{"compound": "CrHf2O6", "space_group": "P-1", "system": "temperature: 300, mass of: Hf, mass: 91.2", "method": "Boltzmann equation in r²SCAN+U, with Hf's mass set to 91.2", "average frequency-normalised phonon broadening at 300 K from Boltzmann transport in r2SCAN+U with a modified mass for one element [%]": 1.88, "coherence fraction κC/κL at 300 K (r2SCAN+U, BTE, one element's mass changed) [%]": 3.83, "4ph share of the total scattering rate of heat-carrying phonons at 300 K (r2SCAN+U phonon BTE, mass substitution on one element) [%]": 2.3, "mean free path above which phonons carry half of the heat at 300 K (Boltzmann transport equation, r²SCAN+U, altered mass for one element) [nm]": 30.2}
{"compound": "GaGeO3", "space_group": "P-31m", "system": "gap: HSE06, wavelength: 220, thickness: 500", "method": "r²SCAN with independent particles and HSE06's gap, at long wavelengths", "static refractive index in the independent-particle approximation": 1.87, "IPA birefringence Δn(0) in the static limit": 0.045}
{"compound": "potassium metaarsenate (KAsO3)", "space_group": "P-1", "method": "Boltzmann equation in r²SCAN", "off-diagonal fraction κOD/κL at 300 K (BTE, r2SCAN) [%]": 49.84, "κL anisotropy (max/min) at 300 K from the r²SCAN phonon BTE": 1.36, "smallest eigenvalue of the κL tensor at 300 K (r2SCAN-BTE) [W m⁻¹ K⁻¹]": 0.49, "average phonon linewidth-to-frequency ratio at 300 K from the Boltzmann transport equation with r2SCAN [%]": 7.27, "lattice thermal conductivity (κxx + κyy + κzz)/3 at 300 K in r2SCAN [W m⁻¹ K⁻¹]": 0.563}
{"compound": "CuHg2GaS4", "space_group": "I-42m", "method": "HSE", "net spin moment [μB/atom]": 0.00}
{"compound": "Cu2ZnGeTe3Se", "space_group": "Cm", "method": "r²SCAN+rVV10", "remark": "only rough, in a semimetal", "plasma frequency anisotropy ωp,mid/ωp,max along the principal axes": 0.73}
{"compound": "G-phase Zr6Co16Ge7", "method": "r²SCAN+DMFT at 600 K with a fixed double counting, paramagnetic, with an assumed rate for phonons", "remark": "with mostly assumed scattering", "DMFT-calculated specific electrical resistance at 600 K [μΩ-cm]": 166, "paramagnetic-state thermoelectric power at 600 K from dynamical mean-field theory [μV K⁻¹]": 11}
{"compound": "BiTiO4", "space_group": "P-1", "method": "Boltzmann equation in r²SCAN", "off-diagonal fraction κOD/κL at 300 K (BTE, r2SCAN) [%]": 19.37, "κL anisotropy (max/min) at 300 K from the r²SCAN phonon BTE": 1.24, "smallest principal value of the lattice thermal conductivity tensor at 300 K calculated with the r²SCAN functional [W m⁻¹ K⁻¹]": 2.66, "average phonon linewidth-to-frequency ratio at 300 K from the Boltzmann transport equation with r2SCAN [%]": 2.82, "average lattice thermal conductivity at 300 K from the Boltzmann transport equation with r2SCAN [W m⁻¹ K⁻¹]": 2.97}
{"compound": "Cs4FeGa3S8", "space_group": "P1", "method": "r²SCAN", "max. atomic moment [μ_B]": 3.62, "magnetic polarization J [T]": 0.00, "FM stabilisation energy against the most favourable competing order [meV per magnetic atom]": -26}
{"compound": "Zr3HgO(130) surface", "space_group": "Cmcm", "method": "r²SCAN+rVV10", "surface energy [J m-2]": 1.76}
{"compound": "La3Te4", "space_group": "I-43d", "method": "a learned potential, Reuss's bound at 300 K, on a structure that the potential relaxed and DFT didn't", "MLIP-predicted bulk modulus (Reuss average) at 300 K [GPa]": 57.6, "lab value": "bulk modulus 50 GPa (experimental value quoted in Table 1)"}
{"compound": "Hf2TiN", "space_group": "P63/mmc", "method": "r²SCAN", "V/N [Å³/atom]": 16.2}
{"compound": "Li2CdO2", "space_group": "P-3m1", "method": "r²SCAN", "V/N [Å³/atom]": 10.1}
{"compound": "Na5CoO2Se", "space_group": "P4/mmm", "method": "r²SCAN+rVV10", "max. atomic moment [μ_B]": 1.69, "magnetic polarization J [T]": 0.00, "FM stabilisation energy against the most favourable competing order [meV per magnetic atom]": -9}
{"compound": "CaIn2N2", "space_group": "R-3m", "method": "phonons at Γ and the response to a field (r²SCAN)", "static dielectric constant εs (AMSET input)": 17.3, "effective polar-mode energy Epo [meV]": 65}
{"compound": "ordered Mg0.5Hg0.5Te", "space_group": "R3m", "method": "r²SCANh, of the electrons alone, at long wavelengths", "linear birefringence": 0.173, "refractive index (RI)": 2.790}
{"compound": "AgS2", "space_group": "Pa-3", "method": "r²SCAN+rVV10", "elastic shear modulus [GPa]": 23, "elastic modulus (E) [GPa]": 62}
{"compound": "BaW2O6", "space_group": "C2/m", "method": "HSE", "computed band-gap energy [eV]": 2.50}
{"compound": "Ca2In2Te5", "space_group": "P-3m1", "method": "TASK", "computed Eg,dir^TASK − Eg,fund^TASK [eV]": 0.00}
{"compound": "Zr2NTe", "space_group": "R3m", "method": "r²SCAN", "V/N [Å³/atom]": 17.7}
{"compound": "La2GdO3", "space_group": "P-3m1", "method": "Meep, on r²SCAN", "wire-grid PER at 248 nm [dB]": 4.1, "wire grid polarizer transmission (248 nm) [%]": 68}
{"compound": "scheelite-type hafnium silicate(001) surface", "space_group": "I41/a", "method": "r²SCAN", "ionization potential (IP) [eV]": 7.77}
{"compound": "BaTiOF4", "space_group": "Pbcm", "system": "gap: HSE06, wavelength: 589, thickness: 500", "method": "an independent-particle absorption spectrum (r²SCAN, shifted to HSE06's gap)", "computed offset of the absorption edge above Eg [eV]": 0.00, "index of refraction n for 589 nm light": 1.74, "birefringence (λ = 589 nm)": 0.124}
{"compound": "MgRuSn4", "space_group": "I4/mcm", "method": "r²SCAN", "net spin moment [μB/atom]": 0.00}
{"compound": "InAl2N3", "space_group": "Cmc21", "method": "a calculation of effective masses (r²SCAN on HSE06's structure, without spin-orbit coupling)", "⟨mh*⟩ [m₀]": 1.57, "hole effective mass in the lightest direction [m₀]": 0.83, "maximum eigenvalue of the hole effective-mass tensor [m₀]": 2.92, "hole density-of-states effective mass [m₀]": 2.00, "energy separation to the next band at the valence band maximum [eV]": 0.07, "closest approach in energy of the top valence band to the next lower band around the VBM [eV]": 0.00}